Simulation summary

Crystal, Symmetry, System, Method, Remark, Result, measured
Cd2SnGeO6, R3, -1% biaxial strain in the (0001) plane, DFT-PBE, -, electron effective mass m* 0.15 m0, -
orthorhombic Ni2AgCuIn2, Amm2, -, MACE-MPA-0 (machine-learned potential), -, wavenumber of the lowest-lying optical phonon at the Brillouin zone centre (negative if imaginary) 36.94 cm⁻¹, -
orthorhombic cobalt diselenide, Pnnm, -, DFT-r2SCAN, -, mean density of states in a window of roughly ±0.2 eV centred on E_F 0.283 states/eV per atom; spin polarisation in the vicinity of the Fermi level 99.46 %; maximum local spin moment 1.086 μB, -
monoclinic LaScTiBiO6, Pm, -, DFT-PBEsol, -, formation energy from the elements -2.9 eV/atom, -
MgHfO3, R3c, -, DFT-PBE, -, mean atomic volume 12 Å^3/atom, -
trigonal TiVCSn, P3m1, -, DFT-PBEsol, doubtful: it includes the strain energy of another functional's geometry, formation energy from the elements 0.1 eV/atom, -
monoclinic CoNi3SiGe3, Pm, shear strain of +2.25% between the [100] and [010] directions, WC, -, mean density of states in a window of roughly ±0.2 eV centred on E_F 0.301 states/eV per atom, -
tetragonal AlSn2VO8, I-4, -, DFT-PBE, -, electron effective mass m* 2.13 m0, -
orthorhombic HfZrN2, Pmmn, "(001) biaxial strain, ε = +2%", SevenNet-0 (machine-learned potential), -, "E_strained − E_unstrained 12.53 meV atom⁻¹; average in-plane normal stress (+ tensile, − compressive) 8.224 GPa", -
w-boron nitride, P6_3mc, "(10-10) biaxial strain, ε = +2%", PET-OMat-S (machine-learned potential), without LO-TO splitting, highest phonon wavenumber at q = 0 (without LO–TO splitting) 1085 cm⁻¹, "unstrained BN (hexagonal, P63/mmc): highest zone-centre phonon 1370 cm⁻¹ (Lorentz oscillator parameters from literature infrared data)"
trigonal InAlN2, P3m1, -, DFT-PBE, without LO-TO splitting, highest phonon wavenumber at q = 0 (without LO–TO splitting) 691 cm⁻¹, -
trigonal GaBNP, P3m1, at 6 gigapascals, DFT (LDA), -, mean density of states in a window of roughly ±0.2 eV centred on E_F 0.160 states/eV per atom; mean Fermi velocity ⟨v_F⟩ 11.96 10⁵ m/s, -
hexagonal WMoS4, P-6m2, "(0001)-plane biaxial strain: +2.4%, cell clamped out of plane", PBE+D3(BJ), -, avg. NN distance r_NN 2.421 angstrom; d_min(S–first shell) 2.417 angstrom; longest S–X distance (X = first-shell neighbor) 2.424 angstrom, -
KLaTiO4, P4/nmm, at 2.5 GPa, DFT-PBEsol, -, calculated E_g^dir 2.567 eV, KLaTiO4 (P4/nmm) at ambient pressure: band gap 4.09 eV (powder)
GaAlO3, R3m, -, PBE+D3(BJ), -, a-axis length 3.018 angstrom; c lattice constant 19.73 angstrom; density ρ 4.631 g/cm3; avg. NN distance r_NN 1.858 angstrom, -
Mn6AgZnN2, P4/mmm, +2.4% uniaxial strain along [100], MACE-MPA-0 (machine-learned potential), -, E_strained − E_unstrained 3.293 meV atom⁻¹; axial stress under uniaxial loading (tensile positive) 3.664 GPa, -